First-principles data

HSE06 predicts that NiPd$_{4}$ (space group Fmmm, no. 69) has a calculated VBM–CBM gap of 0.00 eV.

SG4 gives HfBa$_{2}$S$_{2}$Se$_{2}$ (space group I4/mmm, no. 139) (-1.2% biaxial strain in the (001) plane) a strain-induced change in total energy of 4.038 meV/atom and a mean in-plane normal stress in the tension-positive convention of -1.950 GPa.

PBEsol gives alpha-VIr (space group Cmmm) (-1% uniaxial strain along [100]) (remark: doubtful: the average over energy may be far from the value at the Fermi level itself, and can even change the other way) an electronic density of states near the Fermi level (within about 0.2 eV) of 0.663 states/eV per atom.

PBEsol predicts that LaRhPt (space group Imma) has an electronic density of states near the Fermi level (within about 0.2 eV) of 0.660 states/eV per atom, a Voigt–Reuss–Hill shear modulus of 59.45 GPa, an E$_{Hill}$ of 158.8 GPa, a free-carrier plasma energy averaged over all directions of 3.839 eV, a mean ρ$_{0}$ × λ over crystal directions of 13.41 10⁻¹⁶ Ω m² and a Hill-averaged Poisson ratio of 0.335.

rVV10 predicts that PdNiMnS$_{6}$ (space group P312, no. 149) (remark: not the ground state; doubtful: it relaxed to a cell whose proportions differ from the given one's by over 8%) has a V/N of 17.6 Å³/atom.

SevenNet-0 (machine-learned potential) gives CdAu$_{2}$GeS$_{3}$Se (space group Cm, no. 8) a min. optical phonon freq. at Γ (imag. as negative) of 26.52 cm^-1.

r²SCAN predicts that rhombohedral SnMnNa2Cl6 (space group R3) has a net spin moment of 0.50 Bohr magnetons per atom.

PBEsol gives ordered In$_{0.5}$Al$_{0.5}$Sb (space group P2/m, no. 10) a V/N of 25.9 Å³/atom.

PBEsol gives Na2CuAsS4 (space group I-42m) a min. optical phonon freq. at Γ (imag. as negative) of 72.81 cm^-1.

PET-OMAD-S (machine-learned potential) gives AlPd$_{2}$Y (space group P6$_{3}$/mmc, no. 194) (at 6 GPa) (remark: without LO-TO splitting) a highest-frequency Γ mode without LO–TO splitting of 314 cm^-1.

HSE06 predicts that GaAl3As3P (space group Pmm2) has a calculated direct gap E$_{g}$,dir of 2.087 eV.

r2SCAN+D3(BJ) gives Nb$_{2}$TaSe$_{6}$H$_{3}$ (space group Cm, no. 8) a lattice parameter a of 5.919 Å, a lattice parameter b of 10.25 Å, a unit cell dimension c of 6.932 Å, a crystallographic density D$_{x}$ of 6.947 g/cm3, a mean nearest-neighbor separation of 2.302 Å and a conventional-cell β of 106.5 deg.

r2SCAN+rVV10 predicts that WTiSi$_{2}$O$_{8}$ (space group Imm2, no. 44) has an enthalpy of formation of -2.73 eV per atom.

HSE06 gives AuBa$_{2}$As (space group Fm$\bar{3}$m, no. 225) (remark: doubtful: it includes the strain energy of another functional's geometry) an enthalpy of formation of -1.05 eV per atom.

PBEsol gives AlGa$_{2}$P$_{2}$Sb (space group I$\bar{4}$m2, no. 119) (at 1.5 GPa) a V/N of 22.3 Å³/atom.

SG4 predicts that Ga6AlAsSb6 (space group Imm2) (+1% uniaxial strain along [100], other dimensions held) has a strain-induced change in total energy of 0.772 meV/atom and an applied uniaxial stress (σ > 0 for tension) of 1.012 GPa.

PBEsol predicts that Zn$_{2}$CdMg$_{3}$Se$_{6}$ (space group P1, no. 1) has an electron band mass of 0.14 m_e.

evGW@r2SCAN gives SrSb2SnO6 (space group R3) (+3% uniaxial strain along [0001]) a calculated VBM–CBM gap of 5.34 eV.

HSE06 gives Ca2La4CoNi3 (space group Cm) (+2% biaxial strain in the (001) plane) an electronic density of states near the Fermi level (within about 0.2 eV) of 0.688 states/eV per atom, a strain-induced change in total energy of 5.207 meV/atom and a mean in-plane normal stress in the tension-positive convention of 1.436 GPa.

PBEsol predicts that Nb4Mn (space group I4/m) (+1% biaxial strain in the (001) plane) has an electronic density of states near the Fermi level (within about 0.2 eV) of 0.900 states/eV per atom, a strain-induced change in total energy of 2.889 meV/atom and a mean in-plane normal stress in the tension-positive convention of 2.913 GPa.

PBEsol predicts that ScYK$_{2}$Te$_{4}$ (space group P2/m, no. 10) has an elastic-constant Debye temperature T$_{D}$ of 210.1 K.

LAK predicts that α-PtTi (+4.5% uniaxial strain along [001], other dimensions held) has an electronic density of states near the Fermi level (within about 0.2 eV) of 0.882 states/eV per atom, a mean carrier speed at the Fermi energy of 3.548 10⁵ m/s, a strain-induced change in total energy of 28.51 meV/atom and an applied uniaxial stress (σ > 0 for tension) of 12.10 GPa.

BEEF-vdW gives ordered Mg$_{0.5}$Hg$_{0.25}$Zn$_{0.25}$Se (space group P$\bar{4}$m2, no. 115) a min. optical phonon freq. at Γ (imag. as negative) of 15.50 cm^-1.

rSCAN gives NaS (space group P$\bar{6}$m2, no. 187) a calculated VBM–CBM gap of 1.07 eV.

PET-OMAD-S (machine-learned potential) predicts that MgBa$_{2}$S$_{3}$ (space group Immm, no. 71) (remark: without LO-TO splitting) has a highest-frequency Γ mode without LO–TO splitting of 253 cm^-1.

PBEsol gives Fe$_{3}$Ru$_{3}$TiHf$_{2}$Si$_{3}$ (space group Imm2, no. 44) a Voigt–Reuss–Hill shear modulus of 118.7 GPa, an E$_{Hill}$ of 306.1 GPa, a Hill-averaged Poisson ratio of 0.289, a longitudinal wave velocity of the polycrystalline aggregate of 6.269 km s⁻¹ and a shear sound speed (polycrystalline) of 3.416 km s⁻¹.

r²SCAN predicts that beta-Cr$_{2}$N has a V/N of 9.5 Å³/atom. Experimentally, Cr2N (P-31m) has a volume of 9.97 Å³/atom (diffraction).

HSE06 gives CoCa$_{3}$C$_{4}$ (space group C2/m, no. 12) (-0.5% biaxial strain in the (100) plane) a calculated VBM–CBM gap of 0.00 eV.

r2SCAN+rVV10 predicts that ordered Ti$_{0.4}$Zr$_{0.6}$S$_{0.8}$Se$_{1.2}$ (space group P3m1, no. 156) has an enthalpy of formation of -1.55 eV per atom.

r²SCAN predicts that TaInTlKSe$_{4}$ (space group I222, no. 23) has a V/N of 31.5 Å³/atom.

PBEsol gives Be2SnGeP2As2 (space group C2) an incompressibility of 77 GPa.

HSE06 predicts that MoCrLa$_{2}$O$_{8}$ (space group C2, no. 5) (+1% uniaxial strain along [001]) has a V/N of 13.6 Å³/atom.